formula	symmetry	system	functional	remark	result	measured
WSSe	#156	-	PET-MAD-S 1.6 (machine-learned potential)	doubtful: it includes the strain energy of another functional's geometry	formation energy -0.75 eV/atom	-
Ge₅C₇	#8	-1.5% biaxial strain in the (010) plane	GGA-PBEsol	-	volume 12.0 Å³/atom	-
SnMoTe₄	#156	-	rev-vdW-DF2	-	density of states within about 0.2 eV of the Fermi level 0.626 states/eV per atom	-
MgHgSeTe	R3m	-	MACE-MPA-0 (machine-learned potential)	-	volume 32.3 Å³/atom	-
rutile (titanium dioxide)	-	at 7.5 GPa	HSEsol	-	computed smallest direct gap 3.260 eV	TiO2 (rutile, P42/mnm) at ambient pressure: smallest direct gap = 3.2 eV
CsNaGeAs₂	#46	-	GGA-PBE	doubtful	hole mass (harmonic mean over directions) 1.733 m_e	-
cubic perovskite CaSnO3	Pm-3m	-	GGA-PBE	-	volume 13.3 Å³/atom	volume = 10.97 Å³/atom (diffraction)
wurtzite aluminum arsenide	-	+3% biaxial strain in the (0001) plane	DFT-LDA	-	strain normal to the (0001) plane -1.399 %	-
In₆GaSbAs₆	#160	-	r²SCAN	-	density 5.524 g/cm³; mean distance to the nearest neighbour 2.619 Å; lattice constant a 4.323 Å; lattice constant c 74.10 Å; mean distance from the Sb site to its 4 nearest neighbours 2.697 Å	-
rock-salt lead telluride	#225	-	GGA-PBE	-	volume 35.3 Å³/atom	volume = 29.18 Å³/atom (diffraction)
AsNbO₄	#31	-	HSE06@PBE	-	computed band gap 4.09 eV	-
cubic PTO	-	-	revTPSS	-	shear modulus (Hill average) 103.6 GPa; Young's modulus (Hill average) 263.2 GPa; elastic constant C11 336.9 GPa; elastic constant C12 117.3 GPa; elastic constant C44 99.74 GPa	C11 = 234 GPa (cubic paraelectric, 783 K), C44 = 62 GPa (cubic paraelectric, 783 K); PbTiO3 (P4mm): Young's modulus = 81 GPa (298 K)
PdPtAsI	#156	-	SevenNet-0 (machine-learned potential)	-	volume 21.4 Å³/atom	-
Cu₅NiSn₂	#38	-1% biaxial strain in the (010) plane	r²SCAN	doubtful	energy relative to the unstrained cell 1.343 meV/atom	-
ordered Hg₀.₅Mg₀.₅Se	#156	-	LAK	doubtful: it includes the strain energy of another functional's geometry	formation energy -0.71 eV/atom	-
W4TiN5	I4/m	at 3 GPa	PET-OMat-S (machine-learned potential)	-	volume 10.2 Å³/atom	-
NbVC2	R-3m	-	GGA-PBEsol	-	computed band gap 0.00 eV	-
cesium monoantimonide (CsSb)	#194	-	rev-vdW-DF2	doubtful: it includes the strain energy of another functional's geometry	energy relative to the P212121 structure 1049 meV/atom	-
potassium hexachlorotungstate(IV) (K₂WCl₆)	#225	+1% biaxial strain in the (001) plane, other dimensions held	rev-vdW-DF2	-	density of states within about 0.2 eV of the Fermi level 1.150 states/eV per atom	-
GaS	P-6m2	-	GGA-PBE	doubtful: it includes the strain energy of another functional's geometry	formation energy -0.64 eV/atom	GaS (hexagonal, P63/mmc): formation enthalpy = -209.2 kJ/mol, or -1.084 eV/atom (298 K)
ordered Ga₀.₅Al₀.₅P	#156	-	WC	-	electron effective mass 0.36 m_e	-
HfTaTi₂O₈	#47	+0.5% biaxial strain in the (001) plane	CHGNet 0.3.0 (machine-learned potential)	-	volume 11.7 Å³/atom	-
GdPt3	Pm-3m	-	MACE-MPA-0 (machine-learned potential)	-	volume 18.0 Å³/atom	volume = 17.12 Å³/atom (diffraction)
cubic LaAlO3	Pm-3m	-2% uniaxial strain along [001]	GGA-PBEsol	-	volume 10.6 Å³/atom	unstrained LaAlO3 (Pm-3m): volume = 11.11 Å³/atom (diffraction)
GeSiCSn	Pmm2	at 8 GPa	GGA-PBE	-	volume 17.1 Å³/atom	-
TiSi₅N₈	#82	-	GFN1-xTB (tight binding)	-	elastic constant C33 274.9 GPa; elastic constant C44 101.8 GPa	-
AgCuGeS3	Cm	-	GGA-PBE	-	formation energy -0.27 eV/atom	-
Ca₂FeNbO₆	#25	-	GGA-PBE	-	volume 12.5 Å³/atom	-
Co₃Pb₂S₂	#166	-	GGA-PBEsol	-	computed band gap 0.00 eV	-
ScInAl2O6	R3	+2% biaxial strain in the (11-20) plane, other dimensions held	MACE-MPA-0 (machine-learned potential)	-	lowest optical phonon at the zone centre (negative if imaginary) 161.6 cm⁻¹	-
K₆Mn₂O₇	#14	-	PBE+U	-	largest spin moment on one atom 2.860 μB	-
Mn₁₂Ni₉Tl₂P₆	#225	-	GGA-PBE	-	magnetic moment 0.00 μB/atom	-